Calculated properties

Sc2InAlN4 [R3m] | r2SCAN | conduction-band effective mass 0.48 m_e
Mg3Cd2HgSe6 [#156] | r2SCAN+SOC | volume per atom 27.6 Å^3/atom
La3CuGe3 [#44] | HSE06 | calculated energy band gap 0.00 eV
rutile SnO2 [P42/mnm], -2.4% biaxial strain in the (100) plane | r2SCAN+SOC | volume per atom 11.9 Å^3/atom; vs experiment: unstrained SnO2 (P42/mnm): volume = 11.92 Å³/atom (diffraction)
Ta2MoN3 [#155] | PET-MAD-S 1.6 (machine-learned potential) | transverse elastic wave velocity in the polycrystal 3.557 km s⁻¹ | Θ_D (elastic) 535.6 K
Hf3InB [#221] | optPBE-vdW | volume per atom 19.6 Å^3/atom
WMoSi4C6 [#156] | TM | volume per atom 11.1 Å^3/atom
L12 TiNi3 | vdW-DF2 | DOS within ~0.4 eV of E_F 1.197 states/eV per atom
CaRu2Ga3 [P6/mmm] | PBEsol (remark: without LO-TO splitting) | top zone-centre optical mode 275 cm^-1
Ba2InPO6 [Fm-3m], +2.25% biaxial strain in the (001) plane, other dimensions held | rMGGAC | calculated direct gap E_g,dir 1.051 eV
WRh [#51] | PBEsol | DOS within ~0.2 eV of E_F 0.726 states/eV per atom | average Fermi velocity 5.070 10⁵ m/s | modulus of rigidity (Hill average) 163.0 GPa | Hill Young's modulus E_H 418.1 GPa | polarization-averaged intraband plasma energy 6.788 eV | direction-averaged resistivity scaling figure of merit (ρ_0λ) 6.696 10⁻¹⁶ Ω m²
D1a MoNi4, ε_biax = +1.5% in the (001) plane | SevenNet-0 (machine-learned potential) | volume per atom 11.8 Å^3/atom; vs experiment: unstrained MoNi4 (I4/m): volume = 11.66 Å³/atom (diffraction)
HfPt2S6 [R-3] | optB86b-vdW | volume per atom 20.2 Å^3/atom
4H-SiC [#186], +2.4% strain applied along the [11-20] axis | PET-OMAD-S+D3(BJ) (machine-learned potential) | E_strain 7.973 meV atom⁻¹ | uniaxial stress (tension positive) 10.29 GPa
V3Zn6Al2Ga [C2/m], at 8 GPa | HSE06 | calculated energy band gap 0.00 eV
Ti2CuPd5 [#139], -3.6% (001) biaxial strain, out-of-plane dimension fixed | r2SCAN (remark: without LO-TO splitting) | top zone-centre optical mode 288 cm^-1
Pd3In [Pm-3m], +2% uniaxial strain along [001], other dimensions held | LDA | DOS within ~0.2 eV of E_F 0.822 states/eV per atom | average Fermi velocity 3.536 10⁵ m/s | E_strain 4.071 meV atom⁻¹ | uniaxial stress (tension positive) 4.202 GPa
Sr2MnO2Cl2 [#139], +1.6% strain applied along the [001] axis | HSE06 | max. atomic spin moment m_s 4.293 Bohr magnetons | E_strain 0.796 meV atom⁻¹ | uniaxial stress (tension positive) 0.842 GPa
ZnInGaTe4 [#82] | SOGGA | volume per atom 30.5 Å^3/atom
Zr4N3O [#65] | AM05 | calculated energy band gap 0.00 eV
BaNiF6 [#148] | CHGNet 0.3.0+D3(BJ) (machine-learned potential) (remark: without LO-TO splitting) | top zone-centre optical mode 557 cm^-1
OsSi4P4 [#1], +1.5% strain applied along the [010] axis | HISS | calculated energy band gap 2.49 eV
LaMn2Si2 [I4/mmm] | WC | DOS within ~0.2 eV of E_F 0.600 states/eV per atom | spin polarization ratio near the Fermi energy -3.10 % | max. atomic spin moment m_s 1.757 Bohr magnetons; vs experiment: ordered moment = 2.4 μB (for Mn, roughly, the total moment in a canted structure, at 2 K, by neutron diffraction)
TlIn4I2Br3 [#44] | PET-MAD-S 1.6 (machine-learned potential) | formation enthalpy -0.78 eV/atom